compound  symmetry  case  measured  method  remark  result
PdPbF6  R-3m  (11-20) surface, 11.0 Å film  -  HSE06  -  valence band maximum below the vacuum level 9.83 eV
orthorhombic MgHfN2  No. 43  -  -  r2SCANh  -  E_onset (α = 10 μm⁻¹) 4.639 eV; reflectance at 589 nm 15.89 %; real part of the complex refractive index at 589 nm 2.325; extinction coefficient at 589 nm 0.000; real part of the complex refractive index at 193 nm 2.865; extinction coefficient at 193 nm 1.475
orthorhombic Cu2SiS3  No. 36  substitutional Ga on the Cu site, 1 of 12 replaced  -  r2SCAN+rVV10  -  substitution energy 1.79 eV
BaSr3O4  Cmmm  Y substituting for Ba, 1 in 4  -  HSE06  doubtful: it includes the strain energy of another functional's geometry  substitution energy -0.81 eV
tetragonal La2Ni3CuAs4  No. 115  substitutional Au on the Cu site, 1 of 4 replaced  -  r2SCAN  -  density of states within about 0.4 eV of the Fermi energy 0.385 states/eV per atom
orthorhombic Ir2Ni5Ga(110) surface  No. 69  film 8.3 angstroms in thickness  -  HSE06  -  density of states within about 0.2 eV of the Fermi energy 0.621 states/eV per atom
rhombohedral Ba6PtAu2Zn  No. 146  neutral Au vacancy (next to 6 Ba and 1 Pt), 30-atom host supercell  -  r2SCAN  -  density of states within about 0.4 eV of the Fermi energy 0.829 states/eV per atom
VN  I41md  (110) surface, 5.6 Å film  -  SevenNet-0 (machine-learned potential)  -  surface energy σ 2.25 J/m²
HfMoGe  P31m  neutral Ge vacancy (next to 3 Hf and 6 Mo), 27-atom cell, from the pure elements  -  r2SCAN  -  ΔEf 3.01 eV
orthorhombic Ga2STe2(100) surface  No. 44  film 12.3 angstroms in thickness  -  HSE06  -  calculated lowest direct bandgap 2.477 eV
rhombohedral YTiO3  No. 161  -  YTiO3 (Pnma): volume = 11.55 Å³/atom (293 K, diffraction)  HSE06  -  cell volume per atom 11.9 Å^3/atom
hexagonal ordered ScTe0.5Se0.5  No. 187  -  -  PET-OMat-S (machine-learned potential)  -  C44 60.23 GPa; ν (Hill average) 0.285; polycrystalline P-wave velocity 4.632 km s⁻¹; speed of sound (shear waves, polycrystal) 2.542 km s⁻¹; Debye temperature ΘD from the average sound velocity 295.7 K